GeSc2SeTe3 in Imm2 by DFT (PBE) → atomic volume 28 A^3/atom
D022 ZrAl3 by SevenNet-l3i5 (machine-learned potential) → formation enthalpy -0.5 eV/atom; vs measured: ZrAl3 (D023 tetragonal (tI16), I4/mmm): formation enthalpy -206.4 kJ/mol (298 K, solution calorimetry in liquid Al)
WSSe in R3m, ε_biax = +0.75% in the (0001) plane by GFN1-xTB (tight binding) (remark: without LO-TO splitting) → highest optical phonon frequency at Γ 415 cm⁻¹; vs measured: WSSe (P3m1): highest zone-centre phonon 422 cm⁻¹ (film, 1 layer, 10 K, Raman)
Pb2SbBr in P3m1 by DFT (PBE) → mh* (harmonic average over directions) 0.480 m₀
potassium lanthanum oxide KLaO2 in R-3m, ε_biax = +2.4% in the (10-10) plane by PET-OMat-S+D3(BJ) (machine-learned potential) → strain energy 8.355 meV per atom, half-trace of the in-plane stress tensor (compression negative) 2.936 GPa
ReSSe in P6_3mc, 3 GPa by DFT-LDA → near-Fermi-level density of states (DOS, window half-width ≈ 0.2 eV) 0.714 states/eV per atom
ThCoGa4 in Cmcm, -3% uniaxial strain along [001] by r2SCAN+SOC → strain energy 6.103 meV per atom, σ (uniaxial, tension positive) -3.882 GPa
tungsten titanium chromium nitride WTi2CrN4 in P-3m1, constrained to the WMo2CrN4 lattice by DFT (PBE) (remark: doubtful) → near-Fermi-level density of states (DOS, window half-width ≈ 0.2 eV) 0.523 states/eV per atom